With PBEsol, we obtain for Ni6PdSi4 (P3m1) a volume of 11.8 Å³ per atom.

With LDA, we obtain for CoAl3 (P63/mmc) (+1.5% uniaxial strain along [0001]) a volume of 13.6 Å³ per atom.

With HSE06+D3, we obtain for SSe7TiZr3 (P3m1) (+1.2% biaxial strain in the (0001) plane) a volume of 25.2 Å³ per atom.

Calculations on HfMgRh4Zn2 (P4/mmm) (P4/mmm order with 33% unlike pairs) with PBEsol yield a volume of 14.3 Å³ per atom.

Calculations on Al5P4Sb (R3m) (-0.75% uniaxial strain along [0001]) with r2SCAN yield a volume of 22.0 Å³ per atom.

With HSE12s, we obtain for Co2NbTa3W2 (Pmm2) (remark: doubtful: a missing or small moment may come from starting with too little spin, or none) a volume of 15.6 Å³ per atom.

Calculations on Ir3Mo4Ni3 (P3m1) with r2SCAN (remark: doubtful) yield a volume of 14.0 Å³ per atom.

With MACE-MPA-0 (machine-learned potential), we obtain for NbMoW2Ru4Co8 (I4mm) (at 7.5 GPa) a volume of 12.4 Å³ per atom.

With HSE06+D3, we obtain for Br2H2OSZr2 (Pm) a volume of 17.2 Å³ per atom.

When CTa (Fm-3m) is measured, the volume is 11.04 Å³/atom (diffraction). Calculations on WC-type CTa with PBEsol yield a volume of 11.3 Å³ per atom.

With rSCAN, we obtain for Hf2RuTi (P4/mmm) a volume of 18.2 Å³ per atom.

Calculations on Pt2Si2Zn (C2/m) with HISS yield a volume of 15.8 Å³ per atom.

With CHGNet 0.3.0 (machine-learned potential), we obtain for MoO8Ti2Zr (P422) (at 4.5 GPa) a volume of 10.5 Å³ per atom.

In the lab, unstrained Bi2S3 (Pnma) shows a volume of 25.35 Å³/atom (diffraction). With PBEsol, we obtain for Bi2S3 (Pccn) (+2.4% biaxial strain in the (001) plane) a volume of 28.3 Å³ per atom.

With PET-MAD-S 1.6 (machine-learned potential), we obtain for Ni2ScSi3 (I4/mmm) (+3% uniaxial strain along [100]) a volume of 14.3 Å³ per atom.

With MS-PBEl, we obtain for CHfNTi (R3m) a volume of 11.0 Å³ per atom.

Calculations on Ge7PtSeTe7 (Cm) with r2SCAN yield a volume of 26.0 Å³ per atom.

With PBEsol, we obtain for La2FeAlS6 (Fm-3m) a volume of 18.9 Å³ per atom.

In the lab, CrI3Rb (C2) shows a volume of 37.65 Å³/atom (diffraction). Calculations on CrI3Rb (C2/m) with PET-OMat-S (machine-learned potential) yield a volume of 40.5 Å³ per atom.

With SevenNet-0 (machine-learned potential), we obtain for Pd2SSe (P-4m2) a volume of 21.1 Å³ per atom.

With r2SCAN+SOC, we obtain for Cd2GeNa2Sn (P-6m2) a volume of 23.6 Å³ per atom.

Calculations on CoGdPb5 (P4/mmm) (+1% biaxial strain in the (001) plane) with r2SCAN yield a volume of 26.8 Å³ per atom.

Calculations on Cd2HgMgTe4 (P3m1) (P3m1 order with 20% unlike pairs) with BEEF-vdW yield a volume of 36.9 Å³ per atom.

Experiment gives CaH2 (Pnma) a volume of 12.23 Å³/atom (293 K, diffraction). With OFR2, we obtain for Ni2In-type CaH2 (started as P63/mmc) a volume of 10.8 Å³ per atom.

With SevenNet-l3i5 (machine-learned potential), we obtain for Pd5PtSn8 (P2/m) a volume of 21.8 Å³ per atom.

In experiments on S3Ti (P21/m), the volume is 18.12 Å³/atom (293 K, diffraction). Calculations on S3Ti (P2_1/m) with MACE-MPA-0+D3(BJ) (machine-learned potential) (remark: doubtful) yield a volume of 17.2 Å³ per atom.

Calculations on GeMgTe2 (P4/mmm) with PBEsol yield a volume of 25.7 Å³ per atom.

Measurements on In2Te3 (F-43m) find a volume of 35.18 Å³/atom (diffraction). Calculations on In2Te3 (F-43m) with r2SCAN+rVV10 yield a volume of 35.8 Å³ per atom.

Calculations on SSbScTe2 (Cm) with PBEsol yield a volume of 28.7 Å³ per atom.

Calculations on PtSi3Zr (P2/m) with PET-OMat-S (machine-learned potential) yield a volume of 16.8 Å³ per atom.

Calculations on CdS6Zn5 (R3) with r2SCAN yield a volume of 20.5 Å³ per atom.

In experiments on GaP (F-43m), the volume is 20.24 Å³/atom (diffraction). With HSE06, we obtain for hexagonal GaP a volume of 20.3 Å³ per atom.